| Formula | Space group | Case | Method | Remark | Result | experiment |
|---|---|---|---|---|---|---|
| Al3Zn | Pm-3m | - | PBE | - | near-Fermi-level density of states (DOS, window half-width ≈ 0.2 eV) 0.364 states/eV per atom; mean magnitude of the group velocity on the Fermi surface 14.43 10⁵ m/s | - |
| monoclinic Ge3SeTe2 | C2/m | - | PBEsol | doubtful: the gap is so narrow that the bands may be inverted | CBM effective mass 0.07 m_e | - |
| orthorhombic In2GaB2Sb5 | Imm2 | - | MACE-MPA-0 (machine-learned potential) | - | Hill shear modulus 20.12 GPa; isotropic Young's modulus in the Voigt–Reuss–Hill (VRH) scheme 53.68 GPa; VRH Poisson's ratio 0.334; empirical-model Hv 3.037 GPa; longitudinal wave speed cL in a polycrystal 3.752 km/s; shear sound speed (polycrystalline) 1.872 km/s | - |
| orthorhombic ordered Sn0.25Si0.75O2 | Immm | ε_biax = +3% in the (010) plane | rigid-ion Morse (force field) | - | total energy per atom referenced to zero strain 23.87 meV per atom; avg. in-plane stress (+ = tension) 13.19 GPa | - |
| monoclinic PtPdNi2 | Cm | spin-polarized, FM | LDA | - | V/N 12 A^3/atom | - |
| tetragonal Al3PAs2 | I-4m2 | - | LDA | - | formation energy -0.5 eV/atom | - |
| rhombohedral ordered Ga0.5Al0.5 | R-3m | - | AM05 | - | near-Fermi-level density of states (DOS, window half-width ≈ 0.2 eV) 0.412 states/eV per atom; mean magnitude of the group velocity on the Fermi surface 13.92 10⁵ m/s | - |
| hexagonal ScMg2Se3F | P-6m2 | (0001) in-plane biaxial strain of +3%, no out-of-plane cell relaxation | PBEsol | without LO-TO splitting | highest phonon wavenumber at q = 0 (without LO–TO splitting) 324 cm-1 | - |
| rhombohedral ZrTi4V2N7 | R3m | - | rVV10 | - | near-Fermi-level density of states (DOS, window half-width ≈ 0.4 eV) 0.545 states/eV per atom | - |
| aluminum nitride (AlN) | - | - | HSEsol | - | computed Eg (direct) 5.500 eV | band gap 6.1 eV (direct) |
| CaSn3O4 | - | free-standing 2D crystal, both in-plane lattice constants changed by +2% | HSE06@PBE | - | computed Eg (direct) 2.794 eV | - |
| orthorhombic LiFeSnO4 | Imma | - | PBE+U | - | unit cell dimension a 6.054 Å; unit cell dimension b 6.300 Å; unit-cell parameter c 8.728 Å | - |
| monoclinic ordered Mg0.5Cd0.25Zn0.25Se | Pm | uniaxially strained by -1% along [100] | PBE | - | V/N 27 A^3/atom | - |
| ZrGeO4 | P-4m2 | at 3 GPa | PBEsol | - | V/N 10 A^3/atom | ZrGeO4 (I41/a) at ambient pressure: volume 10.41 Å³/atom (diffraction) |
| trigonal Ga5AlN6 | P31m | ε_biax = +3% in the (0001) plane | PBEsol | - | relative change in the (0001) interplanar spacing -1.448 % | - |
| trigonal HfSiC2 | P3m1 | [1-100]–[0001] shear strain: +0.75% | PBE | - | computed Eg 1.1 eV | - |